DFT results

SrPdAu4 (P-6m2)
functional: HISS+SOC
calculated band gap: 0.00 eV

Cu$_{2}$GeS$_{3}$ (copper germanium sulfide) (Imm2, orthorhombic), uniaxial [010] strain of -2.25%
functional: HSEsol
remark: doubtful
calculated band gap: 0.70 eV
experiment: unstrained Cu2GeS3 (Cc): band gap 1.59 eV (exciton photoluminescence)

HfZrO$_{4}$ (HZO) (Pmn2$_{1}$, orthorhombic)
functional: DSH
calculated band gap: 5.36 eV

BaGa$_{2}$MgZn (I$\bar{4}$m2, tetragonal), with the lattice vectors of BaZnGa$_{2}$Al
functional: HSE06 hybrid DFT
calculated band gap: 0.00 eV

PbSn2ZnSeS3 (Cm)
functional: r²SCAN+rVV10+SOC
calculated band gap: 0.97 eV

Zn4Se3Te (Cm)
functional: PBEsol0
calculated band gap: 2.47 eV

AlCuPt$_{2}$ (I4/mmm, tetragonal)
functional: r²SCAN+rVV10
calculated band gap: 0.00 eV

wurtzite boron phosphide, uniaxial [11$\bar{2}$0] strain of +1%
functional: r2SCAN meta-GGA
calculated band gap: 1.19 eV
experiment: unstrained BP (F-43m): band gap 2.0 eV (298 K)